DFT results

| formula | space group | case | functional | remark | result | experiment |
|---|---|---|---|---|---|---|
| Ag2NiSn | Pmmn | - | TPSS | doubtful: it includes the strain energy of another functional's geometry | formation energy from the elements 0.00 eV per atom | - |
| LiCdB2 | P-6m2 | at 6 GPa | RPBE+D3 | - | theoretical bandgap energy 0.00 eV | - |
| Sn5S2Se3 | C2/m | - | DFT-PBEsol | - | volume 25.1 Å³/atom | - |
| ordered Ge0.2Si0.8C | I-4 | at the lattice parameters of SnSi4C5 | DFT-PBEsol | - | hole effective mass m_h* harmonically averaged over directions 0.450 m₀ | - |
| ordered In0.5Ga0.5AlSe3 | R3 | - | WC | - | lowest optical phonon frequency at Γ (imaginary shown as negative) 73.01 1/cm | - |
| Mg2GeO4 | P-3m1 | +1% (0001) biaxial strain | DFT-r2SCAN | - | theoretical minimum direct band gap 3.992 eV | Mg2GeO4 (spinel, Fd-3m): optical gap 5.1 eV (film, spectroscopic ellipsometry) |
| ordered GaP0.8Sb0.2 | Imm2 | - | GFN1-xTB (tight binding) | - | volume 23.6 Å³/atom | - |
| Li5BiO | F-43m | at 4 GPa | r2SCAN+D4 | - | electron effective mass 0.11 m₀ | - |
| Co2ZrSi2 | I4/mmm | -0.75% uniaxial strain parallel to [110] | DFT (LDA) | - | density of states within about 0.2 eV of the Fermi energy 0.493 states/eV per atom; strain-induced change in total energy 0.687 meV atom⁻¹; uniaxial stress σ (positive in tension) -2.614 GPa | - |
| wurtzite ZnSe | P63mc | - | DFT-PBE | without LO-TO splitting | highest-frequency Γ mode without LO–TO splitting 203 1/cm | ZnSe (zinc blende, F-43m): highest zone-centre phonon 205 cm⁻¹ (powder, 300 K, Raman scattering) |
| ordered Hf0.2Zr0.8O2 | I4/m | +1% (100) biaxial strain | DFT-r2SCAN | - | volume 11.1 Å³/atom | - |
| WMoS4 | Pm | - | PBE+D3(BJ) | - | volume 17.6 Å³/atom | - |
| ordered Ga0.5Al0.5As | P3m1 | - | MACE-MPA-0 (machine-learned potential) | - | bulk modulus B 75 GPa | - |
| Sb2RuFeO6 | C2/m | - | DFT-PBE | - | net magnetic moment μ 0.50 μ_B/atom | - |
| B-Ta2O5 | C2/c | +6.75% shear strain between [001] and [010] | r2SCAN+rVV10 | - | theoretical bandgap energy 3.59 eV | unstrained Ta2O5 (phase not stated): band gap 4.2 eV (300 K) |
| BiSbSe3 | - | sheet | DFT-PBEsol | doubtful | ionization potential 5.67 eV | - |
| wurtzite MgO | P6_3mc | -3% (11-20) biaxial strain | DFT-PBEsol | - | lowest optical phonon frequency at Γ (imaginary shown as negative) 197.6 1/cm | - |
| ordered Zr0.5Hf0.5Si0.5Ge0.5 | Pmmm | - | DFT-PBEsol | - | density of states within about 0.2 eV of the Fermi energy 0.426 states/eV per atom; average band velocity magnitude at E_F 4.093 10⁵ m/s | - |
| ZrSnS4 | P2/m | at 0.5 GPa | PET-MAD-S 1.6+D3(BJ) (machine-learned potential) | without LO-TO splitting | highest-frequency Γ mode without LO–TO splitting 347 1/cm | - |
| SrYCoO4 | Cmmm | Amm2 atomic arrangement with 67% mixed pairs | DFT-r2SCAN | doubtful: the run may have ended in a false, metastable or unconverged electronic or spin state | density of states within about 0.4 eV of the Fermi energy 0.222 states/eV per atom; DOS spin polarization near E_F -68.76 %; highest spin moment of any atom 2.738 Bohr magnetons | - |
| BaSrZrSnO6 | F-43m | +1.2% (001) biaxial strain | DFT-PBEsol | - | theoretical minimum direct band gap 4.082 eV | - |
| TlInNP | R3m | at 6 GPa | DFT-PBEsol | doubtful | average band velocity magnitude at E_F 4.084 10⁵ m/s | - |
| Ca2Ni3O5 | Immm | - | PBE+U | - | formation energy from the elements -1.88 eV per atom | - |
| ordered In0.5Ga0.5P0.5Sb0.5 | P3m1 | - | DFT-PBE | - | volume 28.1 Å³/atom | - |